Calculated properties

Formula  Space group  Case  Method  Remark  Result  lab value
Fe2Co2NiIrAl2  P-4m2  193Ir Mössbauer spectrum  r²SCAN  -  quadrupole splitting (QS) at the Ir site -0.54 mm/s; Ir-site Vzz -3.53 ×10²¹ V/m²; quadrupole asymmetry parameter for iridium 0.00  -
SrIrCuSi2  I-4m2  193Ir Mössbauer spectrum  r²SCAN  -  quadrupole splitting (QS) at the Ir site -2.11 mm/s; Ir-site Vzz -13.7 ×10²¹ V/m²; quadrupole asymmetry parameter for iridium 0.00  -
CaRhIn4  Pmma  electrons  r²SCAN+SOC  The undoped crystal's own electrons and holes change the coefficient by 10 μV/K or more up to 10²¹ per cm³ at 300 K, up to 10²¹ at 600 K and up to 10²¹ at 900 K, and the second set's often at heavier doping and lower temperature too. Those values, of which some even have their sign reversed, hang on the overlap, and on giving electrons and holes the same relaxation time. HSE06 gives these bands no gap  thermoelectric power (TEP) at 600 K with doping of 1e+18 per cubic centimetre 3 μV/K; thermoelectric power (TEP) at 600 K with doping of 1e+19 per cubic centimetre 3 μV/K; thermoelectric power (TEP) at 600 K with doping of 1e+20 per cubic centimetre 4 μV/K; thermoelectric power (TEP) at 600 K with doping of 1e+21 per cubic centimetre 6 μV/K  -
CaPdAuSi2  I-4m2  -  r²SCAN  -  Si-site Vzz -0.56 ×10²¹ V/m²; quadrupole asymmetry parameter for silicon 0.25  -
γ-Ag2WO4  Fd-3m  on the r2SCAN structure  G0W0@r²SCAN, plus r²SCAN's shift by spin-orbit coupling  -  computed smallest direct gap 3.76 eV  band gap = 3.21 eV (powder, diffuse reflectance)
Ca2Ni3AuGe4  P-4m2  -  r²SCAN  -  Au quadrupolar coupling constant CQ (absolute value) 53.6 MHz; highest Au NQR frequency 26.8 MHz  -
MgPd8Au2  C2/m  197Au Mössbauer spectrum  r²SCAN  -  quadrupole splitting (QS) at the Au site -0.09 mm/s; Au-site Vzz -0.81 ×10²¹ V/m²; quadrupole asymmetry parameter for gold 0.73  -
CdI2 on PbI2  -  -  HSE06 with a spin-orbit shift  -  computed band gap Eg of PbI2 2.450 eV; computed band gap Eg of CdI2 3.116 eV  -
RaAgF6  R-3m  -  HSE  -  maximum magnitude of the atomic-sphere moment μ(Ag) 0.44 Bohr magnetons  -
BaGeSi3O9  P-6c2  Pr substituting for Ba, under the most favorable growth conditions for the defect  r²SCAN with HSE06 band edges  -  E_form at the VBM (q = +1) -2.12 eV; E_form at the VBM (q = 0) 2.62 eV; E_form at the VBM (q = -1) 7.71 eV  -
RbS3  P-1  -  r²SCAN+rVV10 shifted to the HSE06 gap  -  index of refraction at 589 nm 2.04  -
Ba2YbTaO6  R-3  -  r²SCAN  -  magnitude of the spin contribution to the ytterbium magnetic moment in the presence of SOC 0.86 Bohr magnetons; spin contribution to the total magnetic moment with SOC 0.91 μB per formula unit  -
Ba8PdPt2Au  P2/m  197Au Mössbauer spectrum  r²SCAN  -  quadrupole splitting (QS) at the Au site 1.25 mm/s; Au-site Vzz 11.8 ×10²¹ V/m²; quadrupole asymmetry parameter for gold 0.19  -
Mg2Al2Te2Se3  P-3m1  holes  HSE06+SOC  -  maximum power factor divided by relaxation time at room temperature with a Seebeck coefficient magnitude of at least 100 μV/K 5.2 ×10¹⁰ W/(m K² s)  -
C16H12N4O2S  P-1  -  r²SCAN+rVV10 shifted to the HSE06 gap  -  α_dir(589 nm) 0.00 per μm  -
CsNa3P4O12·4H2O  Imm2  holes  HSE06+SOC  The holes are so heavy that they may hop rather than move in bands, which the calculation assumes  maximum power factor per unit relaxation time (PF/τ) at room temperature 4.0 ×10¹⁰ W/(m K² s); maximum power factor per unit relaxation time (PF/τ) at 600 K 3.6 ×10¹⁰ W/(m K² s); maximum power factor per unit relaxation time (PF/τ) at 900 K 3.6 ×10¹⁰ W/(m K² s)  -
CdI2-type SiS2  P-3m1  -  r²SCAN+rVV10  -  single-axis rms displacement u_rms (Si, 298 K) 0.085 angstrom; single-axis rms displacement u_rms (S, 298 K) 0.085 angstrom  -
AgFeF4  Pmna  -  r²SCAN+SOC  -  magnetocrystalline anisotropy coefficient 0.16 MJ/m³; magnetocrystalline energy 0.082 meV per magnetic atom  -
Li2MnRh3O8  R-3m  -  HSE  -  computed band gap 0.5 eV  -
AuGeTe  P21/c  -  r²SCAN+rVV10  -  Au-site Vzz 21.3 ×10²¹ V/m²; quadrupole asymmetry parameter for gold 0.24; Au quadrupolar coupling constant CQ (absolute value) 282 MHz; highest Au NQR frequency 143 MHz  -
rhombohedral LaAlO3  R-3c  Al on the La site, under the most favorable growth conditions for the defect  r²SCAN with HSE06 band edges  -  formation energy ΔEf with the Fermi level at the center of the bandgap 3.10 eV  -
BiPO4(0001)/XeF2(110) interface  -  -  r²SCAN+rVV10 with HSE06 band edges  -  barrier height for electrons going from XeF2 to BiPO4 1.94 eV  -
R-Nb2O5  C2/m  F on O's site, site 4i at 0.15 0 0.51, in the growth that favours it most  r²SCAN with HSE06 band edges  further charges may be stable  E_form at the VBM (q = +1) -3.17 eV  -
Ba2CaRh  Immm  -  r²SCAN+rVV10  -  Ca quadrupolar coupling constant CQ (absolute value) 4.40 MHz; highest Ca NQR frequency 0.943 MHz; Rh-site Vzz 4.30 ×10²¹ V/m²; quadrupole asymmetry parameter for rhodium 0.11  -
Nd2Co(SO4)2(TeO3)2  P-1  at a temperature of 300 K  r²SCAN+U  -  lattice component of thermal conductivity (κl) 2.1 W m⁻¹ K⁻¹; lattice thermal conductivity κ_pure of isotopically pure material 2.1 W m⁻¹ K⁻¹; κph with boundary scattering for 100 nm grains 1.7 W m⁻¹ K⁻¹; lattice contribution to the thermal diffusivity 1.0 mm²/s; heat-capacity-weighted anharmonic linewidth (% of frequency) 2.3  -
amorphous As13Te87  -  -  r²SCAN with HSE06's shift  -  computed Tauc bandgap Eg 0.731 eV  -
BexMn1−xSe (x = 0.75)  F-43m  random alloy  HSE  -  computed band gap 3.1 eV  -
RhAuSb4  P21/c  197Au Mössbauer spectrum  r²SCAN  -  quadrupole splitting (QS) at the Au site -0.36 mm/s; Au-site Vzz -3.16 ×10²¹ V/m²; quadrupole asymmetry parameter for gold 0.61  -
TlCuPO4  C2/c  -  r²SCAN  -  rms displacement u_rms of Tl along [100] at T = 298 K 0.132 angstrom; root mean square displacement (RMSD) of Tl along the crystallographic b axis at 298 K 0.158 angstrom; rms displacement of Tl along c at 298 K 0.145 angstrom; rms displacement u_rms of Cu along [100] at T = 298 K 0.102 angstrom; root mean square displacement (RMSD) of Cu along the crystallographic b axis at 298 K 0.091 angstrom; rms displacement of Cu along c at 298 K 0.106 angstrom  -
Y2Au/InGaAs2(001) contact  -  -  r²SCAN  -  interfacial energy -2.09 J/m2  -
TiRuRhGa  F-43m  holes  HSE06+SOC  -  thermoelectric power (TEP) at room temperature with doping of 1e+18 per cubic centimetre 40 μV/K; thermoelectric power (TEP) at room temperature with doping of 1e+19 per cubic centimetre 155 μV/K; thermoelectric power (TEP) at room temperature with doping of 1e+20 per cubic centimetre 64 μV/K  -
Na2Ba2UO2S4  P-1  La on Ba's site, in the growth that favours it most  r²SCAN with HSE06 band edges  further charges may be stable  formation energy ΔEf with the Fermi level at the center of the bandgap 0.17 eV  -